With GGA-PBEsol, we obtain for AlBN2 (R3m) (+3% biaxial (0001) strain at constant perpendicular cell length) a ⟨d_NN⟩ of 1.665 angstrom, a minimum first-shell coordination distance d_min of B of 1.523 angstrom and a largest B–ligand distance in the first coordination shell of 1.523 angstrom. With GGA-PBEsol, we obtain for Pt (P63/mmc) a volume of 15.1 Å3/atom. Experiment gives Pt (Fm-3m) a volume of 15.09 Å³/atom (diffraction).